When V4ReMo3 in Fmmm is calculated with rev-vdW-DF2, the electronic DOS in a window of about ±0.2 eV centered on the Fermi energy is 0.651 states/eV per atom. We ran r2SCAN on HgZnS2 in R3m (remark: doubtful) and found that its c-axis κ_lat at room temperature is 1.340 W m-1 K-1. When HfNbFe in Imma is calculated with HSE06, the electronic DOS in a window of about ±0.2 eV centered on the Fermi energy is 0.526 states/eV per atom, the shear modulus (VRH average) is 74.32 GPa, the Young's modulus E in the Hill approximation is 195.9 GPa, the Poisson's ratio (Voigt–Reuss–Hill average) is 0.318, the longitudinal acoustic velocity (polycrystalline average) is 5.040 km/s and the transverse wave speed cT in a polycrystalline solid is 2.603 km/s. We ran SOGGA on RbKBr2 in Fm-3m and found that its mean atomic volume is 32.0 Å^3/atom. We ran r2SCAN+SOC on Cs2RbTlPd2S4 in Cm (sheared by +3.38% between the [001] and [010] axes) and found that its theoretical smallest valence-to-conduction band gap at the same k-point is 1.485 eV. When Cr2Ru5Ir in I4/mmm is calculated with r2SCAN (remark: not the ground state; doubtful: the cells may be in different spin or electronic states, so their differences needn't come from the stated change), the highest zone-center phonon frequency of the computed cell is 265.7 1/cm. We ran PBEsol on SrCo2In2 in I4/mmm (fixed SrIr2In2 cell) (remark: without LO-TO splitting) and found that its maximum zone-center phonon frequency (no LO-TO splitting) is 215 1/cm. We ran PBEsol on Be2PN3 in Cmc21 and found that its heat of formation is -1.12 eV atom⁻¹. When MgCd5S6 in Cm (-2.4% (010) biaxial strain) is calculated with r2SCAN, the mean atomic volume is 24.3 Å^3/atom. When NaBrF2 in P6_3/mmc (fixed NaClF2 cell) is calculated with r2SCAN, the low-frequency dielectric constant is 5.5. We ran AM05 on Ba2YO4 in I4/mmm and found that its mean atomic volume is 18.2 Å^3/atom. When Sr3YO in Pm-3m is calculated with TM, the heat of formation is -0.81 eV atom⁻¹. We ran PBEsol on Ba2HFCl2 in P-4m2 (remark: without LO-TO splitting) and found that its maximum zone-center phonon frequency (no LO-TO splitting) is 834 1/cm. When Sr2Bi3 in Immm is calculated with r2SCAN, the heat of formation is -0.83 eV atom⁻¹. We ran M06-SX on Sr2Bi2O7 in Imma (-2.4% uniaxial strain along [001], other dimensions held) and found that its theoretical band-gap energy is 2.36 eV. We ran r2SCAN+D3(BJ) on MgGeO3 in P2_1/m (+1.2% (001) biaxial strain) (remark: without LO-TO splitting) and found that its maximum zone-center phonon frequency (no LO-TO splitting) is 864 1/cm. As measured, unstrained MgGeO3 (R-3) has a highest zone-centre phonon of 719 cm⁻¹ (powder, 293 K, Raman spectroscopy). We ran r2SCAN on Cs2AuAs in Cmcm (-0.75% (001) biaxial strain) (remark: doubtful) and found that its low-frequency dielectric constant is 13.4. We ran r2SCAN on BaMg5P4 in P-3m1 and found that its lowest zone-center optical phonon frequency (negative if imaginary) is 74.92 1/cm, its direction-averaged optical dielectric constant is 7.684 and its orientationally averaged refractive index in the long-wavelength limit is 2.772. When ZrGeO4 in C222_1 is calculated with PBEsol, the heat of formation is -2.47 eV atom⁻¹. We ran PBEsol on In2SeI4 in I4/mmm (remark: without LO-TO splitting) and found that its maximum zone-center phonon frequency (no LO-TO splitting) is 148 1/cm. We ran r2SCAN on W2Ru3Pt3 in P-6m2 and found that its basal-plane ρe-ph at room temperature is 27.69 μΩ cm, its c-axis ρe-ph at room temperature is 22.39 μΩ cm, its e-ph coupling constant is 0.379 and its electron MFP at room temperature is 6.118 nm. When CaTi2Ir2 in I4/mmm (at p = 5 GPa) is calculated with HSE06 (remark: without LO-TO splitting), the maximum zone-center phonon frequency (no LO-TO splitting) is 318 1/cm. When AlSb in P4_2/mnm (-1.5% [110] uniaxial strain) is calculated with LC-ωPBE, the mean atomic volume is 29.3 Å^3/atom. Experiment gives unstrained AlSb (F-43m) a volume of 28.86 Å³/atom (diffraction). When θ-MnN in I4/mmm is calculated with rev-vdW-DF2+SOC, the electronic DOS in a window of about ±0.4 eV centered on the Fermi energy is 0.491 states/eV per atom, the largest atomic spin magnetic moment is 3.109 Bohr magnetons and the maximum absolute local orbital moment is 0.003 Bohr magnetons. Experimentally, MnN (theta-MnN, tetragonally distorted NaCl type, I4/mmm) has an ordered moment of 3.3 μB (for Mn, 300 K, neutron powder diffraction).